First-principles data

[HSE06] ordered Mg0.5Zn0.25Cd0.25Se in Cm: hole mass (harmonic mean over directions) = 0.466 m_e, shear modulus (Hill average) = 19.17 GPa, Young's modulus (Hill average) = 51.19 GPa, highest zone-centre vibration of the computed cell = 295.0 cm⁻¹, energy of mixing from MgCdSe2 and MgZnSe2 in the Cm structure = 5.693 meV/atom, Poisson's ratio (Hill average) = 0.335
[LDA] GaBi3Se3Te3 in Pm (remark: without LO-TO splitting): highest zone-center phonon frequency = 188 cm⁻¹
[r2SCAN] Ni2Si in Fm-3m: formation energy = -0.4 eV per atom [lab value: Ni2Si (δ, orthorhombic, Pnma): formation enthalpy = -33.6 kcal/mol]
[HSE06] Ru3P2 in P-3m1: formation energy = -0.7 eV per atom
[r²SCANh] Ba2TeO in P4/mmm: calculated band gap = 2.0 eV [lab value: Ba2TeO (P4/nmm): optical gap = 3.0 eV (approximate value)]
[B3LYP] Ca2Sn3O8 in C2/m: volume = 14 Å³ per atom
[HSE06] CsBrF2 in P63/mmc: elastic constant C44 = -0.25 GPa
[optPBE-vdW] SnTe in R-3m, +1.5% biaxial strain in the (0001) plane: volume = 36 Å³ per atom [lab value: unstrained SnTe (Fm-3m): volume = 31.45 Å³/atom (diffraction)]